| crystal | space group | case | method | result | lab value |
|---|---|---|---|---|---|
| ordered Ga0.25Sc0.75N | Pmmm, #47 | - | PET-OMat-S (machine-learned potential) | formation enthalpy -1.5 eV/atom | - |
| Al2BP3 | P3m1, #156 | - | DFT-PBEsol | conduction-band effective mass 0.35 m₀ | - |
| MgInAlO4 | R3m, #160 | +1% uniaxial strain along [1-100] | DFT-PBE | calculated Eg^dir 2.664 eV | - |
| PbCdSiTe4 | R3m, #160 | - | rev-vdW-DF2 | average DOS within approximately ±0.2 eV of the Fermi level 0.600 states/eV per atom | - |
| Cd6S5Te | P3m1, #156 | -1.5% biaxial strain in the (0001) plane | DFT-PBEsol | volume per atom 26 Å³ per atom | - |
| TiSnS4 | - | freestanding sheet, +2.4% biaxial strain in its plane | HSEsol | valence band maximum below the vacuum level 7.2 eV | - |
| CaMgPI | R3m | - | GLLB-SC | conduction-band effective mass 0.46 m₀ | - |
| Nb3VC4 | Pm-3m, #221 | - | rev-vdW-DF2 | average DOS within approximately ±0.2 eV of the Fermi level 0.474 states/eV per atom | - |
| WS2 | - | freestanding sheet | DFT-HSE06 | valence band maximum below the vacuum level 6.1 eV | - |
| Heusler MgNi2In | - | +1.5% biaxial strain in the (001) plane | DFT-PBE | N(EF) 0.611 states/eV per atom; mean magnitude of the group velocity on the Fermi surface 5.707 10⁵ m/s; strain energy per atom 1.310 meV atom⁻¹; average in-plane normal stress (+ tensile, − compressive) 1.075 GPa | - |
| YSi2TaO8 | I-4m2, #119 | - | DFT-PBE | calculated band gap Eg 3.5 eV | - |
| WMoS2Te2 | Cm | - | DFT (LDA) | conduction-band effective mass 0.51 m₀ | - |
| VPtNi | Imm2, #44 | +2% uniaxial strain along [100] | DFT-PBEsol | volume per atom 13 Å³ per atom | - |
| TlF | Fm-3m, #225 | - | AM05 | volume per atom 22 Å³ per atom | TlF (Pma2): volume 21.63 Å³/atom (diffraction) |
| Pb3ZrSn2O9 | Cmmm | - | DFT-PBEsol | conduction-band effective mass 0.31 m₀ | - |
| Co3PtSi4 | R3 | at 4 GPa | DFT-PBEsol | average DOS within approximately ±0.2 eV of the Fermi level 0.420 states/eV per atom | - |